{"formula": "LiAsSe₂", "sg": "Cc, No. 9", "xc": "r2SCAN+rVV10", "net moment [μB/atom]": 0.00}
{"formula": "MgZr₂Ag (001)", "sg": "P4/mmm, No. 123", "xc": "r2SCAN", "surface energy [J/m2]": 1.41}
{"formula": "PdV₂O₆", "sg": "C2/c, No. 15", "xc": "HSE06", "volume [Å³/atom]": 14.2}
{"formula": "Ca₃CrN₃", "sg": "Cmcm, No. 63", "xc": "r2SCAN", "net moment [μB/atom]": 0.00}
{"formula": "In₂Ga₄O₉", "sg": "P3̄c1, No. 165", "xc": "r2SCAN", "calculated band gap [eV]": 2.70}
{"formula": "Mg4Te3Se", "sg": "P-4m2", "xc": "HSE06", "calculated band gap [eV]": 3.03}
{"formula": "calcite-type InBO₃ (101̄4)", "xc": "r2SCAN", "ionization energy [eV]": 7.12}
{"formula": "rock-salt LaN", "sg": "Fm-3m", "case": "(100) surface", "xc": "r2SCAN", "surface energy [J/m2]": 0.60}
{"formula": "V₉O₂₂", "sg": "P2₁/m, No. 11", "xc": "r2SCAN", "energy of formation [eV/atom]": -2.46}
{"formula": "Mn₂Ga₅", "sg": "P4/mbm, No. 127", "xc": "r2SCAN", "energy of formation [eV/atom]": -0.15}
{"formula": "NbMn₂ Laves phase (101̄0)", "xc": "r2SCAN", "surface energy [J/m2]": 2.24}
{"formula": "Nb3Ni3C", "sg": "Fd-3m", "xc": "r2SCAN", "energy of formation [eV/atom]": -0.33}
{"formula": "Li2Sn(OH)6", "sg": "P-31m", "xc": "HSE06", "calculated band gap [eV]": 5.40}
{"formula": "Ti5TaCo4", "sg": "P4/mmm", "case": "(105) surface", "xc": "r2SCAN", "surface energy [J/m2]": 2.27}
{"formula": "NaB₃H₈", "sg": "Pmn2₁, No. 31", "experiment": "volume = 8.70 Å³/atom (173 K, diffraction)", "xc": "r2SCAN+rVV10", "volume [Å³/atom]": 8.0}
{"formula": "YAu₃Ga₂ (011)", "sg": "Pnma, No. 62", "xc": "r2SCAN", "surface energy [J/m2]": 1.00}